{"compound": "Pd3Ta", "space_group": "I4/mmm", "system": "on the lattice of Pd3Cu", "method": "PBEsol", "bulk modulus [GPa]": 342}
{"compound": "rubidium iodide (RbI)", "space_group": "#221", "system": "lattice fixed to that of CsI", "method": "MS2", "bulk modulus [GPa]": 7, "experiment": "unstrained RbI (rocksalt, Fm-3m): bulk modulus 10.5 GPa (298 K, isothermal, from compiled compressibilities)"}
{"compound": "In2AlAs3", "space_group": "#119", "method": "PBE+D3(BJ)", "bulk modulus [GPa]": 59}
{"compound": "RhCu3", "space_group": "Cmmm", "method": "PET-OMat-S (machine-learned potential)", "bulk modulus [GPa]": 168}
{"compound": "Co4VZrSi4", "space_group": "C2/m", "method": "PET-OMat-S (machine-learned potential)", "bulk modulus [GPa]": 179}
{"compound": "fluorite-type platinum dialuminide", "space_group": "#225", "method": "r2SCAN", "bulk modulus [GPa]": 143}
{"compound": "PdAuAg2", "space_group": "Pmm2", "method": "PBEsol", "bulk modulus [GPa]": 153}
{"compound": "Y2TaAsO8", "space_group": "#8", "method": "MACE-MPA-0 (machine-learned potential)", "bulk modulus [GPa]": 145}
{"compound": "Ru6Ir", "space_group": "#164", "method": "SevenNet-0 (machine-learned potential)", "bulk modulus [GPa]": 294}
{"compound": "ordered Ta0.5Nb0.5Sb", "space_group": "#44", "method": "SevenNet-l3i5+D3(BJ) (machine-learned potential)", "remark": "doubtful: it relaxed to a cell whose proportions differ from the given one's by over 8%", "bulk modulus [GPa]": 139}
{"compound": "AlSbP2Cl2", "space_group": "P2/m", "method": "SevenNet-l3i5 (machine-learned potential)", "remark": "doubtful: it relaxed to a cell whose proportions differ from the given one's by over 8%", "bulk modulus [GPa]": 45}
{"compound": "hexagonal-diamond Ge", "space_group": "P63/mmc", "system": "started as lonsdaleite", "method": "MACE-MPA-0 (machine-learned potential)", "bulk modulus [GPa]": 77, "experiment": "Ge (diamond structure, Fd-3m): bulk modulus 77 GPa (single crystal)"}
{"compound": "ordered In0.75Ga0.25As", "space_group": "#215", "method": "revPBE+D3", "bulk modulus [GPa]": 54}
{"compound": "InAlSe3", "space_group": "#167", "method": "MACE-MPA-0 (machine-learned potential)", "bulk modulus [GPa]": 52}
{"compound": "KYSi2O6", "space_group": "P4/mmm", "system": "at 4 GPa", "method": "PET-OMat-S (machine-learned potential)", "bulk modulus [GPa]": 229}
{"compound": "B1 lead selenide", "method": "PBEsol", "bulk modulus [GPa]": 54, "experiment": "bulk modulus 54 GPa (clausthalite)"}
{"compound": "NbGeO4", "space_group": "#65", "method": "MACE-MPA-0 (machine-learned potential)", "bulk modulus [GPa]": 190}
{"compound": "alpha-tin", "method": "PBE", "bulk modulus [GPa]": 36, "experiment": "bulk modulus 43 GPa (diamond cubic (alpha))"}
{"compound": "CsCl-type RuHf", "method": "PBEsol", "bulk modulus [GPa]": 214}
{"compound": "chalcopyrite copper aluminum ditelluride", "method": "PBEsol", "bulk modulus [GPa]": 58}
{"compound": "Si", "space_group": "Ia-3", "method": "PBEsol", "bulk modulus [GPa]": 90, "experiment": "bulk modulus 117 GPa (Si-III (bc8), pressure derivative fixed at 5, compression)"}
{"compound": "YScN2", "space_group": "#2", "method": "PET-MAD-S 1.6+D3(BJ) (machine-learned potential)", "bulk modulus [GPa]": 164}
{"compound": "NbPt3", "space_group": "#221", "method": "MACE-MPA-0 (machine-learned potential)", "bulk modulus [GPa]": 232}
{"compound": "TiMo3C4", "space_group": "#12", "method": "PET-OMAD-S (machine-learned potential)", "bulk modulus [GPa]": 307}